According to PBEsol, Cd2 Ga3 Zn3 (R32, No. 155) has a density of states within about 0.2 eV of the Fermi level of 0.342 states/eV per atom. According to PET-MAD-S 1.6 (machine-learned potential), MgRh4Al3 (I41/amd) has a volume of 13.5 Å³ per atom. At the PBEsol level, 2H delafossite CuGaO₂ (ε_[0001] = -1%, uniaxial) shows an electron effective mass of 0.48 electron masses. According to PBEsol, Ag1 Cs1 Np1 S3 (Cmcm, No. 63) (+2.4% isotropic strain within the (001) plane) has a density of states within about 0.4 eV of the Fermi level of 1.000 states/eV per atom, a spin polarisation near the Fermi level of 100 %, a largest spin moment on one atom of 2.987 μB, an energy relative to the unstrained cell of 6.753 meV/atom and a mean in-plane stress, positive in tension of 1.637 GPa. At the r2SCAN level, Co4 Mn2 Pt3 (C2/m, No. 12) ((001) biaxial strain, ε_∥ = -3.6%, ε_⊥ = 0) shows a magnetic moment of 1.75 μB per atom. According to HSE06, Ga4Al3SbAs6 (R3m) has a density of 4.646 g/cm³, a mean distance to the nearest neighbour of 2.471 Å, a lattice constant a of 4.065 Å, a lattice constant c of 69.76 Å and a mean distance from the Sb site to its 4 nearest neighbours of 2.589 Å. According to r2SCAN, Ge1 Hf2 O8 Zn2 (C2/m, No. 12) (remark: doubtful) has a hole mass (harmonic mean over directions) of 2.462 m_e. At the PBEsol level, Ag2 Cu3 Ru4 (Imm2, No. 44) shows a density of 11.14 g/cm³, a mean distance to the nearest neighbour of 2.579 Å, a lattice constant a of 3.831 Å, a lattice constant b of 8.017 Å, a lattice constant c of 7.872 Å and a mean distance from the Ru site to its 12 nearest neighbours of 2.671 Å. According to HSE06, Si2PN3 (P21) has an onset of strong absorption (10 per μm) of 3.837 eV, a reflectance at 589 nm of 20.23 %, a refractive index at 589 nm of 2.635, an extinction coefficient at 589 nm of 0.000, a refractive index at 193 nm of 3.024 and an extinction coefficient at 193 nm of 1.359. At the PET-OMAD-S (machine-learned potential) level, chalcopyrite CuGaSe₂ (+2.4% shear, axes [110] and [001]) shows an energy relative to the unstrained cell of 1.545 meV/atom and a shear stress of 0.938 GPa. According to PBEsol+DMFT, C1 Cr1 (Cmcm, No. 63) has a largest lasting moment of a d shell in the paramagnet of 0.157 μB, a largest instantaneous moment of a d shell of 1.828 μB and a mass enhancement of the quasiparticles of 1.191. At the r2SCAN level, 1T-PdSe₂ (P3̄m1, No. 164) shows a reflectance at 589 nm of 64.38 %, a refractive index at 589 nm of 3.276, an extinction coefficient at 589 nm of 4.302, a refractive index at 193 nm of 1.436 and an extinction coefficient at 193 nm of 0.668. According to r2SCAN, Ag1 Au7 Cu1 Sn2 (Cm, No. 8) has a density of states within about 0.4 eV of the Fermi level of 0.305 states/eV per atom. At the PET-OMat-S (machine-learned potential) level, Ni4 Ti3 (I4/mmm, No. 139) (in the unit cell of Ti₃Pd₄) shows a bulk modulus of 50 GPa. According to PBEsol, Nb1 O2 (I4₁/amd, No. 141) (+1.5% isotropic strain within the (001) plane) has a computed band gap of 0.00 eV. When unstrained Nb1 O2 (I41/a) is measured, the band gap is 0.88 eV. At the LDA level, Ni4 S4 Ti1 (I4̄2m, No. 121) shows a density of states within about 0.2 eV of the Fermi level of 0.748 states/eV per atom. At the LDA level, CO2 (Pa-3) (at 1 GPa) (remark: without LO-TO splitting) shows a highest zone-center phonon of 2421 cm⁻¹. In experiments on CO2 (alpha-CO2 (cubic), Pa-3), the highest zone-centre phonon is 2344 cm⁻¹ (film, 65 K, infrared transmission spectroscopy). At the BEEF-vdW level, Cl6 Mg2 Pb1 (P3̄1m, No. 162) (+2.25% shear, axes [11̄00] and [112̄0]) shows an onset of strong absorption (10 per μm) of 4.425 eV, a reflectance at 589 nm of 10.60 %, a refractive index at 589 nm of 1.965, an extinction coefficient at 589 nm of 0.000, a refractive index at 193 nm of 1.200 and an extinction coefficient at 193 nm of 0.519. At the r2SCAN level, HfTa2CrC3 (R3m) shows a magnetic moment of 0.28 μB per atom. At the mBJ level, Ag1 In1 Te2 (Pca2₁, No. 29) shows an electron effective mass of 0.09 electron masses. At the M06-SX level, AgHg2AlS4 (I-42m) shows a computed band gap of 1.80 eV. At the SG4 level, B2 Ta3 (P4/mbm, No. 127) (-1.5% isotropic strain within the (110) plane) shows a density of states within about 0.2 eV of the Fermi level of 0.266 states/eV per atom, an energy relative to the unstrained cell of 10.02 meV/atom and a mean in-plane stress, positive in tension of -8.816 GPa. At the PBEsol level, La1 O4 Ta1 (Pbca, No. 61) (+1.2% isotropic strain within the (001) plane) shows an electron effective mass of 0.58 electron masses. At the GFN1-xTB (tight binding) level, C1 Si4 Sn3 (Pmm2, No. 25) (+1% isotropic strain within the (001) plane) shows an energy relative to the unstrained cell of 1.260 meV/atom and a mean in-plane stress, positive in tension of 1.067 GPa.